Within DFT (PBEsol), SrCd2Br6 (space group P-62m) (remark: doubtful) is found to have a mean electronic relative permittivity of 5.576 and a long-wavelength refractive index (mean over directions) of 2.361.

Within Stillinger-Weber (force field), Hg2Cd3S5 (space group R3m) (-3% uniaxial strain along [0001], other dimensions held) is found to have a lowest optical phonon at the zone centre (negative if imaginary) of 40.93 cm⁻¹.

Within r²SCAN+SOC, Ba2SeSI2 (space group C2) is found to have a volume of 38.5 Å³/atom.

InCd2NaSe2S2 (space group Fmm2) was studied in r2SCAN meta-GGA, where its lowest optical phonon at the zone centre (negative if imaginary) equals 52.71 cm⁻¹, its mean electronic relative permittivity equals 5.240 and its long-wavelength refractive index (mean over directions) equals 2.289.

Ga2MgSiN4 (space group I-42m) (at 6 GPa) was studied in r2SCAN meta-GGA, where its change in volume equals -2.874 %.

TaNbV3 (space group Cm) (at 6 GPa) was studied in r2SCAN meta-GGA, where its volume equals 14.8 Å³/atom.

Within HISS, AuNi2Lu3 (space group P4/mmm) is found to have a lowest optical phonon at the zone centre (negative if imaginary) of 44.63 cm⁻¹.

Within HSE06 hybrid DFT, Al2Ga2Sr2TeS7 (space group Cm) (+2.4% uniaxial strain along [100], other dimensions held) is found to have a theoretical band gap of 3.80 eV.

Within HSE06+BSE, LuSrBaAsO6 (space group F-43m) is found to have a refractive index at 589 nm with excitons of 2.091.

Within TASK, SnCa2S3 (space group Immm) is found to have a theoretical band gap of 2.05 eV.

Within AM05, Mg2SiGeSb4 (space group I-4) is found to have a formation energy of -0.02 eV/atom.

Zr2SiAsTe2 (space group P-4m2) (on the lattice of Zr2GeAsTe2) was studied in rVV10, where its density of states within about 0.2 eV of the Fermi level equals 0.333 states/eV per atom.

W7Cu (space group C2/m) (on the lattice of W7Ag) was studied in AM05, where its density of states within about 0.2 eV of the Fermi level equals 0.504 states/eV per atom.

WZnO4 (space group P2/c) (-1.2% uniaxial strain along [001]) was studied in r2SCAN meta-GGA, where its energy relative to the unstrained cell equals 1.054 meV/atom and its uniaxial stress, positive in tension equals -2.562 GPa.

CaSb2O6 (space group C2/m) (on the lattice of CaV2O6) was studied in HSE06 hybrid DFT, where its theoretical band gap equals 3.53 eV. As measured, unstrained CaSb2O6 (layered structure, P-31m) has a band gap of 3.6 eV.

Within r²SCAN+D3(BJ), MgThBr6 (space group C2/m) is found to have a hole mass (harmonic mean over directions) of 1.560 m_e.

Sr2SiO4 (space group I4/mmm) was studied in HISS (remark: without LO-TO splitting), where its highest zone-center phonon frequency equals 652 cm-1.

Within DFT-LDA, YSeF (space group P63mc) is found to have a mean electron effective mass of 1.08 m_e.

Ni2Rb3CsO4 (space group Amm2) was studied in PBEsol+U, where its net magnetic moment equals 0.40 μB/atom.

Within r2SCAN meta-GGA, IrO2 (space group P42/mnm) (+2% uniaxial strain along [100]) (remark: without LO-TO splitting) is found to have a highest zone-center phonon frequency of 748 cm-1. Measurements on unstrained IrO2 (rutile, P42/mnm) find a highest zone-centre phonon of 752 cm⁻¹ (Raman scattering).

3R-GaSe (-0.8% uniaxial strain along [11-20]) was studied in rVV10 (remark: without LO-TO splitting), where its highest zone-center phonon frequency equals 288 cm-1. When unstrained GaSe (γ, R3m) is measured, the highest zone-centre phonon is 307.4 cm⁻¹ (single crystal, 298 K, A1 mode, Raman scattering).

Within DFT (PBEsol), AlGa2ScN4 (space group R-3m) is found to have an elastic Debye temperature of 756.7 K.

RuO2 (space group Pnnm) (on the lattice of RuN2) was studied in DFT-LDA, where its density of states within about 0.4 eV of the Fermi level equals 0.642 states/eV per atom.

SnCdCu2S2Se2 (space group C2) was studied in DFT-LDA (remark: doubtful: it includes the strain energy of another functional's geometry), where its formation energy equals -0.41 eV/atom.